First-principles data

Within RPA@r2SCAN, potassium nickel hydride (K<sub>2</sub>NiH<sub>4</sub>) in No. 139 is found to have a formation energy from the elements of -0.20 eV atom⁻¹.
strontium hexafluorosilicate (SrSiF<sub>6</sub>) in No. 148 was studied in r2SCAN, where its formation energy from the elements equals -3.73 eV atom⁻¹.
tantalum platinum silicide (TaPtSi) in No. 62 was studied in r2SCAN, where its formation energy from the elements equals -0.75 eV atom⁻¹.
cubic potassium hexafluorogermanate was studied in PBEsol, where its formation energy from the elements equals -2.78 eV atom⁻¹. When K2GeF6 (P-3m1) is measured, the formation enthalpy is -2603 kJ/mol (at 298 K, by solution calorimetry).
the Au-Ag-Sn compound AuAg<sub>2</sub>Sn<sub>3</sub> in No. 194 was studied in HSE06 (remark: doubtful: it includes the strain energy of another functional's geometry), where its formation energy from the elements equals -0.01 eV atom⁻¹.
Mg<sub>3</sub>Pb<sub>3</sub>Se<sub>5</sub>Te in No. 156 was studied in r2SCAN, where its formation energy from the elements equals -0.89 eV atom⁻¹.
Ca2IrO4 in I4/mmm was studied in PBEsol, where its formation energy from the elements equals -1.99 eV atom⁻¹.
yttrium rhodium hydride (YRhH<sub>6</sub>) in No. 166 was studied in PBEsol, where its formation energy from the elements equals -0.46 eV atom⁻¹.
Within PET-OMat-S (machine-learned potential), the Ag-Ir-Cu-Al compound AgIrCu<sub>2</sub>Al<sub>2</sub> in No. 42 is found to have a formation energy from the elements of -0.03 eV atom⁻¹.
calcium selenide (CaSe<sub>2</sub>) in No. 15 was studied in TM (remark: doubtful: it includes the strain energy of another functional's geometry), where its formation energy from the elements equals -1.33 eV atom⁻¹.
Within HSE06, lanthanum iron silicide (LaFeSi<sub>2</sub>) in No. 63 (remark: doubtful: it includes the strain energy of another functional's geometry) is found to have a formation energy from the elements of -0.37 eV atom⁻¹.
Within r2SCAN+rVV10, Ti<sub>5</sub>Al<sub>2</sub>C<sub>2</sub>N in No. 166 (remark: doubtful: it includes the strain energy of another functional's geometry) is found to have a formation energy from the elements of -1.09 eV atom⁻¹.
Cd4S3Te in C2/m was studied in PBEsol, where its formation energy from the elements equals -0.44 eV atom⁻¹.
Within MACE-MPA-0 (machine-learned potential), TaTiNbW<sub>4</sub>Cr in No. 166 (R-3m ordering, 100% unlike pairs) is found to have a formation energy from the elements of -0.01 eV atom⁻¹.
BaSrCuO<sub>2</sub>F<sub>2</sub> in No. 63 was studied in HSE06, where its formation energy from the elements equals -2.61 eV atom⁻¹.
lead tin cadmium telluride (PbSn<sub>2</sub>CdTe<sub>4</sub>) in No. 25 was studied in LDA (remark: doubtful: it includes the strain energy of another functional's geometry), where its formation energy from the elements equals -0.25 eV atom⁻¹.
Ga<sub>3</sub>B<sub>5</sub>N<sub>6</sub>As<sub>2</sub> in No. 25 was studied in rev-vdW-DF2, where its formation energy from the elements equals -0.02 eV atom⁻¹.
C6H5BrN2 in P-1 was studied in rVV10, where its formation energy from the elements equals -0.10 eV atom⁻¹.
Sb<sub>2</sub>S<sub>2</sub>Se in No. 71 was studied in r2SCAN, where its formation energy from the elements equals -0.20 eV atom⁻¹.
niobium molybdenum aluminum boride (Nb<sub>3</sub>MoAl<sub>2</sub>B<sub>2</sub>) in No. 156 was studied in HSE06, where its formation energy from the elements equals -0.50 eV atom⁻¹.
PbGe<sub>2</sub>Se<sub>3</sub> in No. 11 was studied in PET-OMat-S (machine-learned potential), where its formation energy from the elements equals -0.27 eV atom⁻¹.
Cd3Hg2ZnTe6 in Cm was studied in LDA (remark: doubtful: it includes the strain energy of another functional's geometry), where its formation energy from the elements equals -0.20 eV atom⁻¹.
Within r2SCAN, the Ca-Pd-In compound CaPdIn<sub>4</sub> in No. 63 is found to have a formation energy from the elements of -0.53 eV atom⁻¹.
Within HSE06, TaPt6Sb in P4/mmm is found to have a formation energy from the elements of -0.56 eV atom⁻¹.